Simulation summary

Ta2NbC3 (space group Immm), (001) face, 19.0-Å-thick slab by PET-OMat-S (machine-learned potential) -> surface energy 2.91 J/m²
Ag4Mg2Ge2Te7S (space group P1) by PET-MAD-S 1.6+D3(BJ) (machine-learned potential) -> volume 29.9 Å³ per atom
WSiGe (space group Pmmn), (010) surface, 12.0 Å film by r²SCAN (remark: doubtful: it includes the strain energy of another functional's geometry) -> surface energy 2.07 J/m²
RuNiAl2 (space group P4/mmm), (110) face, 6.3-Å-thick slab by GGA-PBEsol -> work function 4.86 eV
NbSiC2 (space group R3m), (11-20) face, 6.4-Å-thick slab by GGA-PBEsol -> surface energy 1.94 J/m²
zinc-blende InAs (space group F-43m), (110) surface, 4.3 Å film by GGA-PBE -> calculated smallest direct gap 1.742 eV [lab value: bulk InAs (F-43m): band gap = 0.36 eV]
Ga3As2Sb (space group Imm2), (010) face, 12.6-Å-thick slab by GGA-PBE -> electron affinity 4.03 eV
AlGaP2 (space group P-4m2), neutral aluminum-on-gallium antisite defect (AlGa) (site 1 of 2), 24 atoms per supercell by B3LYP -> calculated gap between filled and empty levels 2.888 eV
Al2PAs (space group Cm), (010) face, 17.9-Å-thick slab by GGA-PBE -> calculated smallest direct gap 1.474 eV
WSiC2 (space group P6_3mc) by GGA-PBEsol -> density of states within about 0.4 eV of the Fermi level 0.400 states/eV per atom
D022 VPd3 (space group I4/mmm) by PBE+rVV10L -> density of states within about 0.2 eV of the Fermi level 0.825 states/eV per atom, mean Fermi velocity 2.951 10⁵ m/s, spin polarisation near the Fermi level 26.71 %, largest spin moment on one atom 0.457 μB
InGaPAs, thin film exposing the (11-20) face, thickness ≈ 8 Å, indices referred to the ordered cell, Sb substituted for the outermost As by GGA-PBEsol -> ionization potential 5.03 eV
MoVSeTe3 (space group P3m1) by r2SCAN+D3(BJ) -> lattice constant a 3.512 Å, lattice constant c 13.60 Å
CdHgTe2 (space group P-4m2) by PBE+D4 (remark: doubtful) -> shear modulus (Hill average) 9.25 GPa, Young's modulus (Hill average) 25.64 GPa, Poisson's ratio (Hill average) 0.387, longitudinal speed of sound in a polycrystal 2.739 km/s, transverse speed of sound in a polycrystal 1.178 km/s, elastic Debye temperature 120.7 K
rutile-type VF2, (001) face, 4.9-Å-thick slab by GGA-PBE -> surface energy 0.98 J/m²
LaGd3O6 (space group Pm), As substituting for O (site 1 of 6), 1 in 18 by HSE -> calculated widest gap near the Fermi level 2.252 eV, calculated gap between filled and empty levels 1.388 eV, net spin moment of the cell 64 μB, largest spin moment on one atom 6.883 μB
AgAu3 (space group P-3m1) by EAM (force field) -> volume 16.9 Å³ per atom
Ti2SO (space group Imm2), (010) face, 12.2-Å-thick slab by GGA-PBEsol (remark: doubtful: the cells may differ in a second way, such as a distortion that only some of them made, so their differences needn't come from the stated change) -> work function 3.64 eV
SnGe (space group Fmmm), Zn substituting for Ge, under +3% of biaxial strain in the (001) plane, 6.25% Zn by GGA-PBE (remark: doubtful) -> density of states within about 0.4 eV of the Fermi level 0.487 states/eV per atom
FeN (space group I-4m2), neutral missing iron atom (VFe), (001)-oriented, in-plane biaxial strain of +2.4%, supercell size 32 atoms by LDA -> density of states within about 0.4 eV of the Fermi level 0.516 states/eV per atom
SiGe (space group Pnma), (001) face, 10.3 Å film with H-terminated surfaces by HSEsol -> calculated band gap 1.27 eV [lab value: Si0.5Ge0.5 (alloy, amorphous): optical gap = 1.43 eV (film, hydrogenated a-Si,Ge:H, about 50 at.% Ge, magnetron sputtered, Tauc plot)]
TiNbSi4 (space group F222) by GGA-PBE -> density of states within about 0.4 eV of the Fermi level 0.280 states/eV per atom
In2AlSb3 (space group I-4m2), (100) face, 4.5-Å-thick slab by PET-OMat-S (machine-learned potential) -> surface energy 0.34 J/m²
Ag2InAlSe4 (space group I-4), (100) face, 12.0-Å-thick slab by PBE+D3(BJ) -> ionization potential 5.73 eV